Simulation summary

crystal; space group; case; functional; remark; result; measured
AlB2-type zirconium diboride; -; +2.4% [11-20] uniaxial strain; r2SCAN meta-GGA; -; volume 10.5 Å³/atom; unstrained ZrB2 (P6/mmm): volume 10.18 Å³/atom (diffraction)
intermetallic Fe3CoNi8; P2/m, monoclinic; -; MACE-MPA-0 (machine-learned potential); without LO-TO splitting; highest zone-center phonon 264 cm-1; -
CrFeCl3Br3; R3; -; rev-vdW-DF2; -; magnetic moment 0.25 μB/atom; -
intermetallic BaSr3Pb4; Cm, monoclinic; biaxially strained by +1% in the (001) plane; DFT (PBE); -; "lattice constant a 10.47 Å; lattice constant b 9.573 Å; lattice constant c 6.787 Å; density 6.497 g/cm³; mean distance to the nearest neighbour 3.360 Å; shortest distance from Pb to its first shell of neighbours 3.157 Å"; -
rhenium tungsten oxide (ReW2O9); P-3m1, trigonal; -1% [11-20] uniaxial strain; DFT-LDA; -; volume 13.4 Å³/atom; -
GeO; -; sheet; r2SCAN meta-GGA; -; hole mass (harmonic mean over directions) 2.369 m_e; -
Ga5AlN4P2; Cm, monoclinic; -; DFT-LDA; doubtful: it includes the strain energy of another functional's geometry; formation energy -0.52 eV/atom; -
Na4SSe; P4/mmm, tetragonal; -; AM05; doubtful; hole mass (harmonic mean over directions) 0.869 m_e; -
LiAlO2; P41212; +1% biaxial strain in the (001) plane, other dimensions held; rigid-ion Morse (force field); -; "energy relative to the unstrained cell 1.454 meV/atom; mean in-plane stress, positive in tension 2.278 GPa"; -
gold beryllium antimonide (AuBeSb); P63mc, hexagonal; -; PET-MAD-S 1.6 (machine-learned potential); without LO-TO splitting; highest zone-center phonon 442 cm-1; -
Co4C2AsCl; P-6m2, hexagonal; -; SevenNet-0 (machine-learned potential); doubtful: it relaxed to a cell whose proportions differ from the given one's by over 8%; formation energy 0.14 eV/atom; -
SiSn; F-43m; -; DFT (PBE); -; energy relative to the P-3m1 structure -91.97 meV/atom; -
MoVS4; P-6m2; at 1.5 GPa; rev-vdW-DF2; -; magnetic moment 0.11 μB/atom; -
WC; P63mc; on the lattice of WN; DFT (PBEsol); -; mean Fermi velocity 3.842 10⁵ m/s; -
alpha-quartz beryllium fluoride; P3121, trigonal; -; HSE06@PBE; -; calculated band gap 10.70 eV; -
D019 Fe3Ge; -; -; optB86b-vdW; -; magnetic moment 1.54 μB/atom; saturation moment per atom 1.65 μB (hexagonal D0_19 (ε), 0 K)